{"formula": "FeB-type lanthanum monosilicide", "xc": "B3LYP", "volume [Å³/atom]": 26.7, "measured": "volume = 25.16 Å³/atom (diffraction)"}
{"formula": "BaLa₂In₂S₇", "sg": "Pbam", "xc": "HSE06+D3", "calculated band gap [eV]": 2.12}
{"formula": "MgTe2O5", "sg": "Pbcn", "xc": "revPBE+D3", "volume [Å³/atom]": 14.5, "measured": "volume = 14.44 Å³/atom (295 K, diffraction)"}
{"formula": "zircon-type neodymium vanadate", "xc": "HSEsol", "lattice constant a [Å]": 7.297, "lattice constant c [Å]": 6.367, "measured": "a = 7.331, c = 6.436 Å (zircon, powder XRD Rietveld)"}
{"formula": "skutterudite LaRu₄Sb₁₂", "xc": "DFT-HSE06", "volume [Å³/atom]": 23.4}
{"formula": "half-Heusler ZrCoSb", "sg": "F4̄3m", "xc": "MS2", "volume [Å³/atom]": 18.4}
{"formula": "UO₂ (uranium(IV) oxide)", "sg": "Fm3̄m", "xc": "r2SCAN+rVV10", "elastic constant C33 [GPa]": 376, "elastic constant C44 [GPa]": 69.7, "elastic constant C66 [GPa]": 69.7, "measured": "C44 = 64.1 GPa (single crystal, 300 K)"}
{"formula": "alpha-sodium thioantimonate", "xc": "r2SCAN+rVV10", "remark": "the highest of several in any direction", "LO phonon at Γ [cm⁻¹]": 404}
{"formula": "Fe7C3", "sg": "Pnma", "xc": "RPBE", "isotropic shear modulus [GPa]": 87.6, "isotropic Young's modulus [GPa]": 232, "isotropic Poisson's ratio": 0.325, "elastic constant C11 [GPa]": 337, "elastic constant C12 [GPa]": 153, "elastic constant C13 [GPa]": 150}
{"formula": "EuCd₂P₂", "sg": "P3̄m1", "xc": "optB86b-vdW", "spin moment of Eu [μB]": 6.74}
{"formula": "Sc₂Al", "sg": "P6₃/mmc", "xc": "PET-OMATPES (a learned potential that was trained on r2SCAN), at its own relaxed structure and not DFT's", "volume [Å³/atom]": 21.3}
{"formula": "tetragonal CsPb₂Br₅", "xc": "DFT-HSE06", "calculated least direct gap [eV]": 4.23}
{"formula": "spinel silver(I) molybdate", "xc": "rev-vdW-DF2", "energy of formation [eV/atom]": -1.24, "measured": "formation enthalpy = -840.6 kJ/mol, or -1.245 eV/atom (298.15 K)"}
{"formula": "cubic cuprous nitride", "xc": "rev-vdW-DF2", "volume [Å³/atom]": 13.8, "measured": "volume = 13.87 Å³/atom (diffraction)"}
{"formula": "corundum-type titanium sesquioxide", "xc": "optB88-vdW", "spin moment of Ti [μB]": 0.00}
{"formula": "γ-cuprous iodide", "sg": "F4̄3m", "xc": "revPBE+D3", "lattice constant a [Å]": 5.937, "measured": "a = 6.051 Å (marshite, sphalerite type, 299 K, X-ray diffraction)"}
{"formula": "Mo2N", "sg": "I41/amd", "xc": "vdW-DF3-opt2", "energy of formation [eV/atom]": -0.42, "measured": "formation enthalpy = -69.61 kJ/mol (powder, 298 K, combustion calorimetry)"}
{"formula": "celestine (SrSO4)", "sg": "Pnma", "xc": "revPBE+D3", "volume [Å³/atom]": 13.1, "measured": "volume = 12.83 Å³/atom (diffraction)"}
{"formula": "fluorite cadmium(II) fluoride", "xc": "optB86b-vdW", "calculated least direct gap [eV]": 3.48, "measured": "smallest direct gap = 8.4 eV"}
{"formula": "Na₂ZnGe₂S₆", "sg": "Cc", "xc": "DFT-r2SCAN", "energy of formation [eV/atom]": -0.85}
{"formula": "B2 PdIn", "xc": "LAK", "longitudinal speed of sound [km/s]": 3.80, "transverse speed of sound [km/s]": 1.72, "Debye temperature [K]": 214}
{"formula": "antifluorite Mg2Ge", "sg": "Fm-3m", "xc": "rVV10", "bulk modulus [GPa]": 49, "measured": "bulk modulus = 54.6 GPa (Voigt average from measured stiffnesses)"}
{"formula": "rock-salt vanadium mononitride", "xc": "BLYP", "energy of formation [eV/atom]": -0.89, "measured": "formation enthalpy = -217.2 kJ/mol (298 K)"}
{"formula": "antifluorite Rb2S", "sg": "Fm-3m", "xc": "HSEsol", "energy of formation [eV/atom]": -1.12, "measured": "formation enthalpy = -83.2 kcal/mol (298 K)"}
{"formula": "FeTe2O5Br", "sg": "P21/c", "xc": "r2SCANh", "calculated band gap [eV]": 2.61}
{"formula": "tetragonal spinel zinc manganite", "xc": "BLYP", "remark": "the highest of several in any direction", "LO phonon at Γ [cm⁻¹]": 651}
{"formula": "B1 barium telluride", "xc": "r2SCANh", "calculated band gap [eV]": 2.48}
{"formula": "CdI2-type cobalt dibromide", "xc": "r2SCAN0", "lattice constant a [Å]": 3.763, "lattice constant c [Å]": 6.408, "measured": "a = 3.728 Å (CdI2 type)"}
{"formula": "Re₂C", "sg": "P6₃/mmc", "xc": "rev-vdW-DF2", "elastic constant C33 [GPa]": 955, "elastic constant C44 [GPa]": 257, "elastic constant C66 [GPa]": 253}
{"formula": "BaV₆O₁₁", "sg": "P6₃/mmc", "xc": "r2SCANh", "calculated band gap [eV]": 1.02}
{"formula": "Co₃S₄ (tricobalt tetrasulfide)", "sg": "Fd3̄m", "xc": "DFT-r2SCAN", "lattice constant a [Å]": 9.446, "measured": "a = 9.404 Å (linnaeite)"}
{"formula": "MgO (magnesia)", "sg": "Fm3̄m", "xc": "DFT-r2SCAN", "remark": "of the electrons alone, at long wavelengths", "refractive index": 1.71, "measured": "refractive index = 1.74 (periclase, visible light)"}